Computed values

KAg2AsO4 (I-42m); PBE; length of lattice vector a 5.991 Å; unit-cell parameter c 7.210 Å; volumetric mass density 5.054 g/cm3; mean nearest-neighbour distance 2.051 Å; minimum first-shell distance around O 1.738 Å; distance from oxygen to the furthest atom in its first coordination sphere 1.738 Å [experimental value: a = 5.903, c = 7.082 Å (293 K, diffraction)]
monoclinic Sn₄Ni₃Co₃TeS₃ (Cm, #8), uniaxial strain ε = -0.8% along [010]; PBEsol; length of lattice vector a 9.520 Å; unit-cell parameter b 5.321 Å; unit-cell parameter c 9.333 Å; volumetric mass density 7.829 g/cm3; mean nearest-neighbour distance 2.314 Å; minimum first-shell distance around Sn 2.634 Å
monoclinic Ni₅Ge₃ (C2/c, #15), under 20 GPa; PBEsol; length of lattice vector a 10.37 Å; unit-cell parameter b 6.474 Å; unit-cell parameter c 6.081 Å; volumetric mass density 9.671 g/cm3; mean nearest-neighbour distance 2.306 Å; minimum first-shell distance around Ge 2.280 Å
rhombohedral Zr₃Si₃N₈ (R3, #146); PBE; length of lattice vector a 9.298 Å; unit-cell parameter c 6.746 Å; volumetric mass density 4.635 g/cm3; mean nearest-neighbour distance 1.814 Å; minimum first-shell distance around Si 1.714 Å; distance from silicon to the furthest atom in its first coordination sphere 1.833 Å
orthorhombic Pb₂ScSbO₆ (Imm2, #44); PBE; length of lattice vector a 5.778 Å; unit-cell parameter b 8.187 Å; unit-cell parameter c 5.889 Å; volumetric mass density 8.072 g/cm3; mean nearest-neighbour distance 2.097 Å
orthorhombic WTaN₂ (Pmm2, #25); r2SCAN; length of lattice vector a 2.881 Å; unit-cell parameter b 8.699 Å; unit-cell parameter c 5.011 Å; volumetric mass density 15.58 g/cm3; mean nearest-neighbour distance 2.201 Å; minimum first-shell distance around W 2.191 Å
rhombohedral PtNi (R3̄m, #166); LDA; length of lattice vector a 2.666 Å; unit-cell parameter c 12.43 Å; volumetric mass density 16.53 g/cm3; mean nearest-neighbour distance 2.580 Å
trigonal Cr₅Te₈ (P3̄m1, #164), under 2 GPa; PBE; length of lattice vector a 7.818 Å; unit-cell parameter c 5.998 Å; volumetric mass density 6.700 g/cm3; mean nearest-neighbour distance 2.713 Å
orthorhombic In₆NP₅ (C222, #21); PBE; length of lattice vector a 5.812 Å; unit-cell parameter b 17.34 Å; unit-cell parameter c 5.816 Å; volumetric mass density 4.861 g/cm3; mean nearest-neighbour distance 2.434 Å
Mo4Se7S, sheet; PBEsol; length of lattice vector a 6.503 Å; mean nearest-neighbour distance 2.473 Å; thickness between the outermost atoms 3.374 Å
tetragonal CdMgGe₂O₄ (P4mm, #99); rev-vdW-DF2; length of lattice vector a 3.101 Å; unit-cell parameter c 10.70 Å; volumetric mass density 5.588 g/cm3; mean nearest-neighbour distance 2.104 Å
monoclinic Co₃RuGe₂Si₂ (Cm, #8); PBEsol; length of lattice vector a 11.41 Å; unit-cell parameter b 3.694 Å; unit-cell parameter c 4.922 Å; volumetric mass density 7.790 g/cm3; mean nearest-neighbour distance 2.341 Å; angle between the a and c axes of the conventional cell 99.92 deg
orthorhombic butter of arsenic (P2₁2₁2₁, #19); r2SCAN+D3(BJ); length of lattice vector a 4.149 Å; unit-cell parameter b 9.408 Å; unit-cell parameter c 11.32 Å; volumetric mass density 2.725 g/cm3; mean nearest-neighbour distance 2.191 Å; minimum first-shell distance around Cl 2.189 Å [experimental value: a = 4.296 Å (221 K, X-ray diffraction, on the paper's own axes)]
monoclinic IrPt₃Ge₂Si₂ (Pm, #6), +3% biaxial strain parallel to (010); PBEsol; length of lattice vector a 5.756 Å; unit-cell parameter b 3.493 Å; unit-cell parameter c 6.208 Å; volumetric mass density 13.02 g/cm3; mean nearest-neighbour distance 2.457 Å; minimum first-shell distance around Ir 2.410 Å
orthorhombic Mo₃NbS₈ (Imm2, #44), +1.6% biaxial strain parallel to (010); PBE+D3(BJ); length of lattice vector a 3.243 Å; unit-cell parameter b 23.75 Å; unit-cell parameter c 5.620 Å; volumetric mass density 4.890 g/cm3; mean nearest-neighbour distance 2.419 Å; minimum first-shell distance around Nb 2.445 Å
cubic Al₈GaCo₃Nd₃ (Pm3̄m, #221); PBE; length of lattice vector a 6.453 Å
orthorhombic Al₂BaSi₂ (Pnma, #62), -1.5% biaxial strain parallel to (001); PBE; length of lattice vector a 9.943 Å; unit-cell parameter b 4.198 Å; unit-cell parameter c 11.00 Å; volumetric mass density 3.581 g/cm3; mean nearest-neighbour distance 2.671 Å; minimum first-shell distance around Si 2.495 Å [experimental value: Al2BaSi2 (Pnma): a = 10.07, b = 4.234, c = 10.866 Å (298 K, diffraction, on the paper's own axes)]
ThAu2Al2 (P4/nmm), +0.75% biaxial strain in the (110) plane; r2SCAN; length of lattice vector a 4.398 Å; unit-cell parameter c 10.49 Å; volumetric mass density 11.13 g/cm3; mean nearest-neighbour distance 2.704 Å; minimum first-shell distance around Th 3.319 Å; distance from thorium to the furthest atom in its first coordination sphere 3.450 Å
PtCuSn2 (P-3m1), -1% biaxial strain in the (0001) plane; LDA; length of lattice vector a 4.027 Å; unit-cell parameter c 5.240 Å; volumetric mass density 11.20 g/cm3; mean nearest-neighbour distance 2.636 Å; minimum first-shell distance around Sn 2.653 Å; distance from tin to the furthest atom in its first coordination sphere 2.684 Å
SnSiO4 (I-4), +0.5% biaxial strain in the (110) plane; PBEsol; length of lattice vector a 5.263 Å; unit-cell parameter c 7.789 Å; volumetric mass density 3.245 g/cm3; mean nearest-neighbour distance 1.686 Å; minimum first-shell distance around O 1.635 Å; distance from oxygen to the furthest atom in its first coordination sphere 1.635 Å
orthorhombic MoGeSi (Cmcm, #63), -2% biaxial strain parallel to (010); PBE; length of lattice vector a 4.547 Å; unit-cell parameter b 8.151 Å; unit-cell parameter c 4.542 Å; volumetric mass density 7.759 g/cm3; mean nearest-neighbour distance 2.614 Å; minimum first-shell distance around Mo 2.613 Å
3R-WS2 (R3m), -3.6% biaxial strain in the (0001) plane; PBE+D3(BJ); length of lattice vector a 3.043 Å; unit-cell parameter c 18.44 Å; volumetric mass density 8.351 g/cm3; mean nearest-neighbour distance 2.387 Å; minimum first-shell distance around W 2.386 Å; distance from tungsten to the furthest atom in its first coordination sphere 2.387 Å [experimental value: unstrained WS2 (3R, R3m): a = 3.16, c = 18.45 Å, density 7.73 g/cm³]
Ti8CN3 (C222), at 4 GPa; PBEsol; length of lattice vector a 5.809 Å; unit-cell parameter b 8.712 Å; unit-cell parameter c 5.812 Å; volumetric mass density 4.934 g/cm3; mean nearest-neighbour distance 2.035 Å
rock-salt titanium(IV) carbide, under 10 GPa; r2SCAN; length of lattice vector a 4.282 Å; volumetric mass density 5.067 g/cm3; mean nearest-neighbour distance 2.141 Å; minimum first-shell distance around Ti 2.141 Å; distance from titanium to the furthest atom in its first coordination sphere 2.141 Å; change in cell volume -3.510 % [experimental value: TiC (NaCl type, Fm-3m) at ambient pressure: a = 4.319 Å; TiC (cubic, Fm-3m) at ambient pressure: density 4.9 g/cm³]